DFT results

## α-cristobalite silicon(IV) oxide (100) surface [P4₁2₁2, no. 92], 10.1-Å-thick slab
AM05 results
E_vac − E_CBM: 4.65 eV
observed: SiO2 (amorphous): electron affinity = 0.9 eV (298 K)

## hexagonal BaSi₂ (barium silicide) [P6/mmm, no. 191], (11-20)-oriented surface, 8.1-Å-thick slab
LDA results
γ_surf: 0.59 J/m^2

## hexagonal ordered Hf₀.₂₅Zr₀.₇₅ (0001) surface [P6₃/mmc, no. 194], 7.6-Å-thick slab
PBE results
electronic DOS in a window of about ±0.2 eV centered on the Fermi energy: 1.672 states/eV per atom

## monoclinic Li₂VAlO₄ [P2/m, no. 10]
PBE results
maximum site-projected spin moment: 1.798 μB

## orthorhombic AuCuSn₂ (010) surface [Pnnm, no. 58], 14.6-Å-thick slab
PBEsol results
vacuum work function: 4.37 eV

## orthorhombic YNiSi₃ (100) surface [Cmmm, no. 65], 5.8-Å-thick slab
PBE results
remark: doubtful: it includes the strain energy of another functional's geometry
γ_surf: 1.53 J/m^2

## orthorhombic Ba₄ZrSnTi₂O₁₂ [Pmm2, no. 25]
PBEsol results
average distance d_avg from Zr to the 6 nearest atoms: 2.074 Å

## monoclinic La₂ScInO₆ [P2₁/c, no. 14]
MACE-MPA-0 (machine-learned potential) results
remark: without LO-TO splitting
highest phonon wavenumber at q = 0 (without LO–TO splitting): 593 1/cm

## Pt3S2Se4 [C2/m], neutral Pt-on-S antisite, 27-atom cell, from the pure elements
PET-OMAD-S (machine-learned potential) results
formation energy E_f: 0.55 eV

## hexagonal SnReS₄ [P-6m2, no. 187], substitutional bromine impurity at the sulfur site (Br_S) (next to 3 Re), 1 in every 16 substituted
optB88-vdW results
electronic DOS in a window of about ±0.4 eV centered on the Fermi energy: 0.491 states/eV per atom

## In2ScGaAl4O12 [P1]
r2SCAN results
InGaAl₂O₆–InScAl₂O₆ mixing energy (Cm endmembers as reference): 13.09 meV atom⁻¹

## rock-salt lithium bromide
GW (G0W0 from PBE) results
calculated E_gap: 7.08 eV
observed: band gap = 7.6 eV (NaCl structure)

## monoclinic ordered Sb₂Se₁.₅Te₁.₅ [P2/m, no. 10], ultrathin sheet, 2L
r²SCAN+rVV10 results
calculated minimum direct energy gap: 0.410 eV

## monoclinic ordered HfSnS₁.₅Se₂.₅ [Pm, no. 6], neutral sulfur-site vacancy (V_S) (site 2 of 3), pure-element reservoirs, 24-atom supercell
PET-OMat-S+D3(BJ) (machine-learned potential) results
formation energy E_f: 1.94 eV

## alpha-lithium metagallate (11-20) surface, 8.7-Å-thick slab
LDA results
γ_surf: 1.88 J/m^2

## monoclinic Fe₂Ni₃ (100) surface [C2/m, no. 12], 7.1-Å-thick slab
LDA results
remark: doubtful: it includes the strain energy of another functional's geometry
γ_surf: 3.36 J/m^2

## monoclinic AlCl₃ (aluminium trichloride) [C2/m, no. 12], ultrathin sheet, 4L
r²SCAN+D3(BJ) results
E_vac − E_CBM: 2.20 eV

## BaIn2SiGe [I4mm], (100) surface, 6.9 Å film
r2SCAN results
remark: doubtful: it includes the strain energy of another functional's geometry
γ_surf: 0.43 J/m^2

## orthorhombic Si₃HfO₈ [Pmmm, no. 47]
PBEsol results
V/N: 9.2 Å³ per atom

## HfSTe [P3m1], As substituting for S, 1 in 9
LDA results
remark: doubtful: it includes the strain energy of another functional's geometry
substitutional energy: 1.88 eV

## tetragonal ordered Ge₀.₅Si₀.₅O₂ (110) surface [I4₁md, no. 109], 4.3-Å-thick slab
PBE results
E_vac − E_CBM: 5.52 eV

## ZrWC2 [P-6m2], (11-20) surface, 4.6 Å film
PBEsol results
average nearest-neighbour interatomic distance: 2.075 Å
separation of the film's two opposite outermost atomic planes: 3.176 Å
smallest interatomic separation: 1.977 Å

## w-BN [P63mc], Zn substituting for B, 1 in 18
LDA results
remark: doubtful: it includes the strain energy of another functional's geometry
substitutional energy: 6.95 eV

## hexagonal NbW₂CN₂ [P-6m2, no. 187], substitutional bismuth impurity at the tungsten site (Bi_W), at a (0001) biaxial strain of -2.4% (ordered structure's axes), site fraction 1/8
PBEsol results
unit cell dimension a: 2.829 Å
c-axis length: 8.807 Å
⟨d⟩ from the doped site to its 6 NNs: 2.349 Å
lattice volume change on a per-atom basis: 2.200 %

## trigonal InAl₂P₃ (11-20) surface [P3m1, no. 156], 5.9-Å-thick slab
HSE06@PBE results
E_vac − E_CBM: 4.75 eV

## cubic Ni (nickel) [Fm-3m, no. 225]
revPBE results
electronic DOS in a window of about ±0.2 eV centered on the Fermi energy: 1.524 states/eV per atom
mean magnitude of the group velocity on the Fermi surface: 3.032 10⁵ m/s
near-EF spin polarization: -78.38 %
maximum site-projected spin moment: 0.650 μB
observed: ordered moment = 0.6 μB (fcc, for Ni, 0 K, neutron diffraction)

## rhombohedral ScGaO₃ [R32, no. 155]
PBEsol results
enthalpy of formation: -2.72 eV atom⁻¹

## orthorhombic Ga₆PAs₃Sb₂ [Pmm2, no. 25]
PBE results
unit cell dimension a: 4.151 Å
b lattice parameter: 4.153 Å
c-axis length: 17.56 Å

## rhombohedral ordered Sn₀.₂₅Ge₀.₇₅ (11-20) surface [R3m, no. 160], hydrogen-terminated film, 12.7 Å thick
PBE results
slab thickness between the outermost non-H nuclei: 10.79 Å
smallest separation between two non-hydrogen atoms: 2.478 Å

## hexagonal TiS (titanium monosulphide) [P-6m2, no. 187]
PBE results
unit cell dimension a: 3.267 Å
c-axis length: 3.220 Å
observed: a = 3.287, c = 3.21 Å (powder)

## KNbO3 [P4mm], Rb substituting for K, 1 in 8
r2SCAN results
substitutional energy: 0.42 eV

## hexagonal Ti₃V₂Si₃ [P6₃/mcm, no. 193]
LDA results
electronic DOS in a window of about ±0.4 eV centered on the Fermi energy: 0.677 states/eV per atom